First-principles data

Formula, Space group, Case, Theory, Volume per atom [Å^3/atom], expt.
AlB₄NAs₄, R3m, at a pressure of 5 GPa, r2SCAN, 13.3, -
Rb2MgCl2Br2, I4/mmm, -, r2SCAN, 30.7, -
Ir5Ni3, I-4m2, -2.4% biaxial strain in the (001) plane, CHGNet 0.3.0 (machine-learned potential), 13.0, -
SnSi6C3Ge4, Imm2, -, r2SCAN, 16.7, -
As₂Se₃, C2/m, -, r2SCAN+D3(BJ), 24.0, volume = 23.13 Å³/atom (diffraction)
MgHg₃Se₂Te₂, Cmmm, -, r2SCAN, 25.9, -
α-TeVO₄, P2₁/c, +0.5% equibiaxial strain in (100), r2SCAN, 12.8, unstrained TeVO4 (P21/c): volume = 12.78 Å³/atom (diffraction)
Ag₃Sn, P6₃/mmc, -, PBEsol, 18.2, Ag3Sn (Pmmn): volume = 18.49 Å³/atom (diffraction)